Calculated properties

Formula  Space group  observed  Theory  Theoretical band-gap energy [eV]
MoNiSi  Cmcm  -  HSE06  0.0
wurtzite-derived Mg2PN3  -  band gap = 5.0 eV (powder, diffuse reflectance)  evGW0  5.8
SrBiO2Cl  Cmcm  band gap = 3.5 eV (powder)  an optimally tuned hybrid with spin-orbit coupling  4.9
LiSc3Mg3Si2  P-62m  -  PBE  0.0
Bi6MgZr6F44  F-43m  -  PBE0  7.7
CsK2Zn3As3  P-62m  -  HSEsol  1.0
Pd2Sn3Bi  R3m  -  r2SCAN  0.0
lead(II) arsenate (Pb3(AsO4)2)  R-3m  -  PBE  2.9
Li2VIO7  P-1  -  r²SCAN+U  2.6
PbMg(CO3)2  R-3c  -  r2SCAN  4.8
Tl2Lu2CdTe5  P3m1  -  PBE  0.9
rubidium phosphide (Rb3P)  P6_3/m  -  HSE06  0.0
GdBiCo2O6  Pmc2_1  -  r2SCAN  0.7
La2Co7  R-3m  -  PBE  0.0
hafnium trichloride (HfCl3)  P-62m  -  r²SCAN+rVV10  0.2
ordered Hf0.75Zr0.25C  Pm-3m  -  r2SCAN  0.0